DFT results

r2SCAN meta-GGA run on Co2NiGa3 [P4/mmm] finished: lattice parameter a = 2.777 angstrom, lattice constant c = 9.071 angstrom, mass density = 9.156 g/cm^3, mean nearest-neighbor separation = 2.472 angstrom, minimum distance from Ga to its nearest neighbors = 2.462 angstrom
rev-vdW-DF2 run on Hf4Mo [R-3m] finished: D(E) averaged from about 0.2 eV below to about 0.2 eV above EF = 0.859 states/eV per atom
r2SCAN meta-GGA run on YPd2Al [P63/mmc], (0001) in-plane biaxial strain of +2% finished: lattice parameter a = 4.436 angstrom, lattice constant c = 8.965 angstrom, mass density = 7.146 g/cm^3, mean nearest-neighbor separation = 2.719 angstrom, minimum distance from Pd to its nearest neighbors = 2.651 angstrom, distance from palladium to the furthest atom in its first coordination sphere = 3.117 angstrom; vs experimental value: unstrained YPd2Al (P63/mmc): a = 4.339, c = 9.105 Å (single crystal, single-crystal X-ray diffraction)
HISS run on MnIrPt6 [I4/mmm], (001) in-plane biaxial strain of -1.2% finished: D(E) averaged from about 0.4 eV below to about 0.4 eV above EF = 0.480 states/eV per atom, spin polarization near EF = -7.61 %, max. atomic spin moment ms = 4.577 μB